DFT results

Compound; Symmetry; System; Functional; Remark; Result; measured
Bi3SbTe6; -; nanosheet; DFT-HSE06; -; ionization potential (IP) 5.58 eV; -
Ge5SSeTe3; Cm, No. 8; (010) slab, 8.2 Å film; PBE0@PBE; -; EA 3.55 eV; -
Au2PbP2; Cmcm; -; DFT-PBE; -; near-Fermi-level density of states (DOS, window half-width ≈ 0.4 eV) 0.333 states/eV per atom; -
TlInF6; R-3, No. 148; -; DFT-PBE; -; "highest Gamma-point phonon wavenumber of the calculated cell 530.7 cm⁻¹; formation energy referenced to the R-3c phases of InF3 and TlF3 4.506 meV atom⁻¹"; -
InGa2Al3P6; Cm, No. 8; -; DFT-r2SCAN; -; ΔHf -0.59 eV atom⁻¹; -
MoAlB MAB phase; -; point defect Ga_Al, 25% Ga; DFT-r2SCAN; -; "lattice parameter along the a axis 3.216 Å; lattice parameter b 13.90 Å; c-axis lattice parameter 3.104 Å; mean nearest-neighbor distance dNN of the dopant site 2.340 Å; per-atom volume change ΔV/V0 0.006 %"; -
aragonite-type PbCO3; -; (010) slab, 5.2 Å film; HSE06@PBE; -; ionization potential (IP) 7.89 eV; -
sphalerite (ZnS); -; -; DFT-PBEsol; -; average volume per atom 19.2 A^3/atom; volume 20.51 Å³/atom (diffraction)
NbMo5; Cmmm, No. 65; -; DFT-PBEsol; without LO-TO splitting; maximum zone-center phonon frequency (no LO-TO splitting) 267 cm⁻¹; -
Sr2SeS; P4/mmm, No. 123; (110) slab, 15.5 Å film; DFT-PBE; -; ionization potential (IP) 4.59 eV; -
Na3Cu5O4; Cm, No. 8; neutral point defect Cu_Na (10-fold site), 24-atom cell, from the pure elements; DFT-PBEsol; -; defect formation enthalpy ΔHf 1.59 eV; -
HfSSe; P3m1; -; DFT-PBE; -; CBM effective mass 0.51 m0; -